Computed values

DFT (LDA) predicts that Hg-1223 (HgBa₂Ca₂Cu₃O₈) has a volume of 14.0 Å³/atom. GFN1-xTB (tight binding) gives ZrSSe [No. 156] (ε_[112̄0] = +1.2%, uniaxial) (remark: doubtful: it relaxed to a cell whose proportions differ from the given one's by over 8%) a volume of 23.1 Å³/atom. PET-OMat-S (machine-learned potential) predicts that CoAgCu₂ [No. 123] (under an applied pressure of 2.5 GPa) has a volume of 12.9 Å³/atom. GFN1-xTB (tight binding) gives Ga3AlAs4 [Cm] (-0.5% biaxial strain in the (001) plane) a volume of 23.3 Å³/atom. DFT-PBEsol gives ScYO3 [R3c] a volume of 12.6 Å³/atom. DFT (LDA) predicts that arsenic (As) [No. 229] has a volume of 17.9 Å³/atom. In experiments on As (R-3m), the volume is 21.30 Å³/atom (4 K, diffraction). WC gives Li₄SrSe₂I₂ [No. 123] a volume of 27.7 Å³/atom. PET-OMat-S (machine-learned potential) gives BaReO₃ [No. 194] a volume of 15.4 Å³/atom. MACE-MPA-0 (machine-learned potential) gives antifluorite potassium hexabromoosmate a volume of 33.7 Å³/atom. Measurements on it find a volume of 30.35 Å³/atom (diffraction). SevenNet-l3i5 (machine-learned potential) gives tetragonal silicon disulfide [No. 122] a volume of 23.3 Å³/atom. In the lab, it shows a volume of 21.34 Å³/atom (diffraction). DFT-PBEsol predicts that Cr2HF [P-4m2] (at 6 GPa) (remark: not the ground state) has a volume of 9.1 Å³/atom. SevenNet-0+D3(BJ) (machine-learned potential) predicts that MgGeTi2O6 [R3] (-1.5% biaxial strain in the (11-20) plane) has a volume of 10.9 Å³/atom. MACE-MPA-0 (machine-learned potential) predicts that PdCo2B [Pnma] has a volume of 10.6 Å³/atom. DFT-PBEsol gives Ti2InN [P63/mmc] (at 3 GPa) a volume of 13.8 Å³/atom. PBE+U gives Zn₂CrMn₂O₈ [No. 31] a volume of 10.7 Å³/atom. DFT-r2SCAN gives Bi₂FeAlO₆ [No. 146] (+3% equibiaxial strain in (0001)) (remark: not the ground state) a volume of 12.4 Å³/atom. SevenNet-l3i5 (machine-learned potential) gives Heusler VCo₂Si a volume of 11.4 Å³/atom. DFT (LDA) predicts that Nb₂W₂SSe₇ [No. 156] (under an applied pressure of 2 GPa) has a volume of 19.2 Å³/atom. SevenNet-l3i5 (machine-learned potential) predicts that Mg₂Ni₃Ga [No. 166] (ε_[11̄00] = +4.5%, uniaxial) has a volume of 14.2 Å³/atom. GFN1-xTB (tight binding) gives ordered W₀.₈₇₅Mo₀.₁₂₅ [No. 115] (ε_[001] = +1.6%, uniaxial) a volume of 18.0 Å³/atom. PET-OMAD-S+D3(BJ) (machine-learned potential) gives tantalum pentoxide (Ta₂O₅) [No. 139] (under an applied pressure of 5 GPa) a volume of 18.1 Å³/atom. Experiment gives Ta2O5 (Pmmm) at ambient pressure a volume of 12.73 Å³/atom (diffraction). PET-MAD-S 1.6 (machine-learned potential) predicts that Cs₂AuSbBr₆ [No. 123] has a volume of 36.3 Å³/atom. DFT-PBEsol gives In₂B₃Sb₅ [No. 160] a volume of 23.2 Å³/atom. DFT-PBEsol gives calcium metaplumbate (CaPbO₃) [No. 221] a volume of 14.8 Å³/atom. DFT-PBEsol predicts that SnSi4C2Ge3 [Cm] has a volume of 17.2 Å³/atom. SevenNet-0 (machine-learned potential) gives Cd₃ZnS₂Se₂ [No. 6] (-2.4% equibiaxial strain in (001)) a volume of 25.7 Å³/atom. DFT (LDA) gives Sn₂PbSeTe₂ [No. 156] a volume of 29.3 Å³/atom. DFT-PBEsol gives TiWPtCu [P4mm] a volume of 14.4 Å³/atom. SevenNet-0 (machine-learned potential) predicts that Fe₃Co₃Ni₄ [No. 99] (ε_[001] = -1%, uniaxial) has a volume of 10.9 Å³/atom. DFT-PBEsol gives LaY₂ [No. 187] (ε_[112̄0] = -1.2%, uniaxial) a volume of 32.2 Å³/atom. DFT (LDA) predicts that PdPtNi₂O₄ [No. 12] (-2.4% equibiaxial strain in (100)) has a volume of 9.8 Å³/atom. MACE-MPA-0 (machine-learned potential) predicts that CoPt [Pmma] has a volume of 13.5 Å³/atom. In the lab, CoPt (P4/mmm) shows a volume of 13.34 Å³/atom (diffraction).